{"compound": "copper(I) bromide-IV", "space_group": "#129", "expt.": "CuBr (cubic, F-43m): band gap 2.94 eV (300 K, direct)", "method": "HSE06", "theoretical direct gap Eg,dir [eV]": 1.653}
{"compound": "Ga₄In₂As₅Sb", "space_group": "#156", "system": "uniaxial [11-20] strain of +2%", "method": "r2SCAN", "E_strained − E_unstrained [meV per atom]": 2.769, "uniaxial stress σ (positive in tension) [GPa]": 1.761}
{"compound": "LuSi₂TaO₈", "space_group": "#82", "system": "-1.2% isotropic strain within the (001) plane", "method": "HSE06@PBE", "theoretical direct gap Eg,dir [eV]": 5.630}
{"compound": "SnSiGe2", "space_group": "Cm", "system": "-1% biaxial strain in the (001) plane", "method": "r2SCAN", "lattice constant a [Å]": 13.50, "unit cell dimension b [Å]": 4.073, "c-axis length [Å]": 7.187, "theoretical density [g/cm^3]": 4.978, "mean nearest-neighbour distance [Å]": 2.449, "min. Si–1NN distance [Å]": 2.385}
{"compound": "rock salt calcium oxide", "space_group": "#225", "expt.": "a = 4.81 Å (powder, X-ray diffraction), density 3.3 g/cm³ (lime, cubic)", "method": "PBE", "lattice constant a [Å]": 4.839, "theoretical density [g/cm^3]": 3.287, "mean nearest-neighbour distance [Å]": 2.420, "min. Ca–1NN distance [Å]": 2.420, "longest Ca bond length in the first coordination shell [Å]": 2.420}
{"compound": "GaB₃N₂As₂", "space_group": "#156", "method": "GFN1-xTB (tight binding)", "DOS within ~0.2 eV of EF [states/eV per atom]": 0.216}
{"compound": "TaZrCaKO₆", "space_group": "#216", "system": "at a pressure of 6 GPa", "method": "PBEsol", "mean atomic volume [Å³ per atom]": 12.8}
{"compound": "CdGeNP", "space_group": "#156", "method": "PBE", "lowest Γ-point phonon frequency excluding acoustic modes (imaginary reported as negative) [cm-1]": 80.23}
{"compound": "ordered Sc₀.₅In₀.₅N", "space_group": "#123", "system": "[100]–[001] shear strain: +2.25%", "method": "GW (G0W0 from PBE)", "theoretical VBM–CBM gap [eV]": 1.09}
{"compound": "Fe3Co2Pd2", "space_group": "R3m", "system": "-3.6% uniaxial strain along [0001]", "method": "PBEsol", "net magnetization [μB per atom]": 1.72}
{"compound": "zinc chromite (ZnCr₂O₄)", "space_group": "#227", "system": "+1.2% isotropic strain within the (001) plane", "method": "LDA+U", "remark": "not the ground state; doubtful: it includes the strain energy of another functional's geometry", "E_strained − E_unstrained [meV per atom]": 3.336}
{"compound": "hcp La", "space_group": "P63/mmc", "method": "r2SCAN", "remark": "without LO-TO splitting", "highest optical phonon frequency at Γ [cm-1]": 58}
{"compound": "Sn₂CGe", "space_group": "#160", "method": "PBE", "lowest Γ-point phonon frequency excluding acoustic modes (imaginary reported as negative) [cm-1]": 56.35}
{"compound": "tin dioxide (SnO₂)", "space_group": "#180", "method": "LDA", "remark": "doubtful", "directional harmonic mean hole mass ⟨1/mh*⟩⁻¹ [mₑ]": 5.970}
{"compound": "RuTi", "space_group": "#129", "expt.": "RuTi (Pm-3m): volume 14.47 Å³/atom (diffraction)", "method": "PET-OMat-S (machine-learned potential)", "mean atomic volume [Å³ per atom]": 15.1}
{"compound": "CoSc₃C₄", "space_group": "#71", "method": "optB86b-vdW", "DOS within ~0.2 eV of EF [states/eV per atom]": 0.379}
{"compound": "GeSb2SeTe3", "system": "sheet, +2.4% biaxial strain in its plane", "method": "PET-OMat-S (machine-learned potential)", "E_strained − E_unstrained [meV per atom]": 5.786, "average in-plane stress σ2D (+ tensile, − compressive) [N/m]": 1.639}
{"compound": "MoMgPb₂O₆", "space_group": "#225", "method": "PBE", "electron effective mass [mₑ]": 0.91}
{"compound": "t-hafnium oxide", "system": "+2.25% isotropic strain within the (001) plane", "method": "LDA", "strain along the (001) plane normal [%]": -0.866}
{"compound": "ZrSi₂N₄", "space_group": "#9", "method": "HSE06@PBE", "theoretical VBM–CBM gap [eV]": 3.07}
{"compound": "AlGa₆P₂As₅", "space_group": "#160", "system": "uniaxial [0001] strain of +2%", "method": "HSE06", "theoretical direct gap Eg,dir [eV]": 1.574}
{"compound": "NiPtSi", "space_group": "#216", "system": "-3% isotropic strain within the (110) plane", "method": "PBEsol", "DOS within ~0.2 eV of EF [states/eV per atom]": 0.453, "Fermi-surface average of vF [10⁵ m/s]": 6.084, "mean in-plane stress (negative in compression) [GPa]": -9.219}
{"compound": "CoMn", "space_group": "#123", "method": "PBEsol", "mean atomic volume [Å³ per atom]": 10.3}
{"compound": "In₃Ge₂", "space_group": "#12", "method": "LDA", "DOS within ~0.2 eV of EF [states/eV per atom]": 0.443}
{"compound": "NbHf₅C₆", "space_group": "#12", "system": "-2% isotropic strain within the (001) plane", "method": "r2SCAN", "mean atomic volume [Å³ per atom]": 11.8}
{"compound": "Zn₅PbS₆", "space_group": "#156", "method": "MACE-MPA-0+D3(BJ) (machine-learned potential)", "formation energy per atom [eV per atom]": -0.76}
{"compound": "ordered LiCl₀.₂₅I₀.₇₅", "space_group": "#156", "method": "PBE+D3(BJ)", "electron effective mass [mₑ]": 0.39}
{"compound": "InAlN2", "space_group": "P3m1", "system": "+1% biaxial strain in the (0001) plane", "method": "PET-OMat-S (machine-learned potential)", "lowest Γ-point phonon frequency excluding acoustic modes (imaginary reported as negative) [cm-1]": 152.1}
{"compound": "ferroelectric lithium niobate", "space_group": "#161", "system": "-1.5% isotropic strain within the (11-20) plane", "method": "PBEsol", "remark": "doubtful", "directional harmonic mean hole mass ⟨1/mh*⟩⁻¹ [mₑ]": 1.863}
{"compound": "VPtS2Se2", "space_group": "C2/m", "method": "PBE+D3(BJ)", "formation energy per atom [eV per atom]": -0.52}
{"compound": "Heusler LaAu2In", "space_group": "Fm-3m", "method": "PBEsol", "DOS within ~0.2 eV of EF [states/eV per atom]": 0.478, "Fermi-surface average of vF [10⁵ m/s]": 7.467}
{"compound": "ordered W₀.₅Mo₀.₅Se₂", "space_group": "#187", "system": "+1.6% (0001) biaxial strain, out-of-plane dimension fixed", "expt.": "unstrained W0.5Mo0.5Se2 (alloy, P63/mmc): smallest direct gap 1.56 eV (optical absorption at room temperature)", "method": "PBEsol0", "theoretical direct gap Eg,dir [eV]": 2.335}